Compound; Symmetry; Case; Theory; Remark; Result; lab value
AuSc₃O; #140; neutral vacant oxygen site, 30-atom cell, from the pure elements; OFR2; doubtful: it includes the strain energy of another functional's geometry; formation energy E_f 6.73 eV; -
FeLa₂MgSe₃S₃; #146; -; rMS-RPBEl; doubtful: it includes the strain energy of another functional's geometry; excess enthalpy over a mechanical mixture of R3̄ MgLa₂FeS₆ and R3̄ MgLa₂FeSe₆ 7.734 meV per atom; -
Pb₃MgS₂Se₂ (112̄0); #160; 8.2 Å film; r2SCAN meta-GGA; -; electron affinity (EA) 3.15 eV; -
Al₇Ga₅; #12; neutral vacant aluminum site (next to 6 Al and 6 Ga), 36-atom cell; r2SCAN meta-GGA; -; "mean outward NN displacement Δr around the defect -0.044 Å; largest displacement magnitude among host-lattice atoms 0.099 Å"; -
ZnAu₄Mg₃ (110); #123; 11.5 Å film; vdW-DF2; doubtful; N(E) within ~0.2 eV of E_F 0.359 states/eV per atom; -
In₃HgZn₂P₃S₃; #8; -; PET-MAD-S 1.6+D3(BJ) (machine-learned potential); -; "transverse sound velocity v_t of the polycrystalline aggregate 2.344 km s⁻¹; Debye temperature Θ_D from the average sound velocity 272.9 K"; -
V₅S₈; #12; manganese dopant on a vanadium site (site 3 of 3), 1 in 10; DFT (PBEsol); doubtful: the cells may be in different spin or electronic states, so their differences needn't come from the stated change; N(E) within ~0.4 eV of E_F 0.642 states/eV per atom; -
PtRh₂Ru; #99; -; MACE-MPA-0 (machine-learned potential); -; ΔE_f 0.01 eV/atom; -
La8AsP2NS3; C2/m; -; r2SCAN meta-GGA; -; "density ρ 5.428 g/cc; mean nearest-neighbour distance 2.839 Å; a 14.42 Å; lattice constant b 8.377 Å; unit-cell parameter c 8.377 Å; lattice angle β of the conventional cell 124.8 deg"; -
Ni₃PtCo (110); #107; 7.3 Å film; DFT (PBEsol); -; "N(E) within ~0.2 eV of E_F 1.434 states/eV per atom; spin polarization around the Fermi energy -68.40 %; maximum spin magnetic moment on a single atom 1.935 μ_B"; -
ZnSnPAs; I212121; Se substituting for As, 1 in 8; HSE06 hybrid DFT; -; "theoretical largest spacing between adjacent energy levels near the Fermi level 0.941 eV; theoretical energy of the lowest unoccupied state relative to the highest occupied state 0.000 eV"; -
Sc₅GeS₅; -; (100) slab, about 11 Å thick (on the ordered crystal's own axes); HSE06 hybrid DFT; -; N(E) within ~0.2 eV of E_F 0.288 states/eV per atom; -
TiPdIn; P-62m; (10-10) surface, 11.0 Å film; DFT (PBEsol); -; magnetic moment per atom 0.14 μB per atom; -
γ-GaSe; #160; iridium dopant on a selenium site (site 1 of 2), 1 in 14; mBJ; -; "theoretical largest spacing between adjacent energy levels near the Fermi level 1.560 eV; theoretical energy of the lowest unoccupied state relative to the highest occupied state 0.000 eV"; undoped GaSe (R3m): band gap 2.01 eV (295 K, photoluminescence peak)
InAu₅; #155; aluminum dopant on an indium site, 1 in 4; r2SCAN meta-GGA; -; "a 5.008 Å; unit-cell parameter c 14.85 Å; average distance from the dopant site to its 12 nearest neighbors 2.878 Å; change in average atomic volume -1.377 %"; -
ZnMgO₂; #156; indium dopant on a magnesium site (site 2 of 3), 1 in 9; r2SCAN meta-GGA; -; "a 3.286 Å; unit-cell parameter c 15.57 Å; average distance from the dopant site to its 4 nearest neighbors 2.119 Å; change in average atomic volume 2.552 %"; -